DFT results

perovskite magnesium metagermanate was studied in MACE-MPA-0 (machine-learned potential), where its volume equals 9.5 Å³/atom. Experimentally, MgGeO3 (C2/c) has a volume of 10.88 Å³/atom (293 K, diffraction). quartz (silica) (P3₂21) was studied in r2SCAN, where its a-axis lattice constant equals 4.925 angstrom, its unit-cell edge length c equals 5.423 angstrom, its density equals 2.627 g/cm³, its average nearest-neighbour interatomic distance equals 1.612 angstrom and its minimum distance between any two atoms equals 1.612 angstrom. As measured, SiO2 (P3221) has a = 4.91, c = 5.41 Å (α-quartz) and a density of 2.65 g/cm³ (α-quartz (low quartz)). Within PBE, Ni₆CuIn₃Au₂ (Pmm2) is found to have a density of states within about 0.4 eV of the Fermi energy of 0.685 states/eV per atom. Within r2SCAN, a nanosheet of GeSi₃H is found to have a valence band maximum below the vacuum level of 4.59 eV. The (112̄0) face of LiFeSSe (P3m1) (slab thickness = 8.8 Å) was studied in LDA (remark: doubtful), where its density of states within about 0.2 eV of the Fermi energy equals 0.740 states/eV per atom. The (100) face of Hf₃Ge₂ (P4/mbm) (slab thickness = 10.8 Å) was studied in r2SCAN (remark: doubtful: it includes the strain energy of another functional's geometry), where its E_surf equals 2.31 J/m2. W₂S₃Se (Pm) was studied in LDA (remark: doubtful), where its average electron effective mass equals 0.53 mₑ. Within PBEsol, the (001) face of MnAu₂ (I4/mmm) (slab thickness = 17.2 Å) is found to have a density of states within about 0.2 eV of the Fermi energy of 0.440 states/eV per atom, a spin polarization ratio near the Fermi energy of -33.10 % and a maximum site-projected spin moment of 3.908 μB. A substitutional Au impurity at the Hg site in Pt₃Hg (Pm3̄m) (1 in every 8 substituted) was studied in LAK (remark: doubtful: it includes the strain energy of another functional's geometry), where its substitution energy equals -0.35 eV. Within PBE, a neutral Se-site vacancy in Sn₂S₃Se (Imm2) (supercell size: 24 atoms) is found to have a mean radial displacement of the defect's first coordination shell (positive outward) of 0.112 angstrom and a largest displacement magnitude among host-lattice atoms of 0.431 angstrom. Within rev-vdW-DF2, HfSnSe2Te2 (Pm) is found to have a volume of 29.1 Å³/atom. Within AM05, a substitutional Bi impurity at the Mo site in WMoSe₂Te₂ (P6̄m2) (1 in every 4 substituted) is found to have a computed energy gap between occupied and unoccupied states of 0.000 eV. A neutral As vacancy (next to 3 Al and 1 Ga) in GaAl2As3 (P3m1) (24-atom cell, from the pure elements) was studied in PBEsol, where its E_form equals 3.59 eV. Cu2SnBi (P-6m2) was studied in PBEsol, where its elastic constant C33 equals 144.1 GPa, its elastic constant C44 equals 42.81 GPa, its isotropic Poisson ratio (VRH) equals 0.326, its v_L (polycrystal) equals 3.717 km s⁻¹, its transverse wave speed c_T in a polycrystalline solid equals 1.888 km s⁻¹ and its elastic Debye temperature θ_D equals 233.5 K. AgAuIn₂O₄ (P6̄m2) was studied in MACE-MPA-0 (machine-learned potential), where its volume equals 15.6 Å³/atom. Within SevenNet-0 (machine-learned potential), LaFeGe₃ (I4mm) is found to have a volume of 19.1 Å³/atom. As measured, it has a volume of 19.01 Å³/atom (295 K, diffraction). Within PBE, a neutral F interstitial in LaAlO3 (I4/mcm) (40-atom cell) is found to have a net spin magnetization integrated over the cell of 1 μB and a maximum site-projected spin moment of 0.420 μB. Within PBE+D3(BJ), a nanosheet of ZrSeTe (P3m1) (3 layers thick) is found to have an energy of cleavage of 0.52 J/m2. Neutral Y on the In site in Y₂InN₃ (I4/mmm) (30-atom supercell, elemental reference states) was studied in PBEsol, where its E_form equals -4.10 eV. AlGaMgS₄ (R3m) was studied in PBE+D3(BJ), where its ΔE_f equals -1.02 eV atom⁻¹. The (110) face of B2 cesium iodide (slab thickness = 19.1 Å) was studied in PBE, where its electron affinity χ equals 1.38 eV. When CsI (Pm-3m) is measured, the electron affinity is 0.1 eV. A substitutional N dopant in hexagonal-diamond germanium (P6₃/mmc) (biaxial ε_∥ = -2% on (0001), 2.78% N) was studied in PBE, where its computed energy gap between occupied and unoccupied states equals 0.000 eV. The (110) face of zinc-blende SiGe (15.9 Å slab, dangling bonds saturated with H) was studied in HSE06@PBE, where its valence band maximum below the vacuum level equals 4.77 eV. Within LDA, Ni3CuAuAg3Sn4 (P2/m) is found to have a density of states within about 0.4 eV of the Fermi energy of 0.408 states/eV per atom. Within PBEsol, NbP₂O₇ (niobium pyrophosphate) (Pa3̄) is found to have a ΔE_f of -2.37 eV atom⁻¹. Within r2SCAN, Ca substituting for Ba in BaAlSi (P-6m2) (1 in 8) is found to have a density of states within about 0.4 eV of the Fermi energy of 0.446 states/eV per atom. Within r2SCAN, a substitutional Al impurity at the Si site in orthorhombic platinum silicide (Pnma) (1 in every 16 substituted) is found to have a substitution energy of -1.07 eV. Within PBEsol, Pb4Se3S (Pm-3m) is found to have a max. Γ phonon freq. (computed cell) of 95.29 cm⁻¹ and an enthalpy of mixing ΔH_mix from the Fm3̄m end members PbS and PbSe of 9.377 meV/atom. Within PBEsol, a nanosheet of PtPdSe₂S₂ (Pc) (2 layers thick) is found to have a valence band maximum below the vacuum level of 5.06 eV. The (100) face of orthorhombic zinc germanium nitride (slab thickness = 11.0 Å) was studied in HSE06@PBE, where its computed lowest direct bandgap equals 2.166 eV. Measurements on bulk ZnGeN2 (Pna21) find a band gap of 3.3 eV (approximate value). Within HSE06@PBE, LaTa₃O₉ (C2/m) is found to have a computed width of the largest electronic gap close to E_F of 4.168 eV and a computed energy gap between occupied and unoccupied states of 4.168 eV. As measured, LaTa3O9 (perovskite) has a band gap of 3.87 eV. Within PBEsol, the (110) face of RhCuAl₂ (P4/mmm) (slab thickness = 4.2 Å) is found to have a density of states within about 0.2 eV of the Fermi energy of 0.586 states/eV per atom.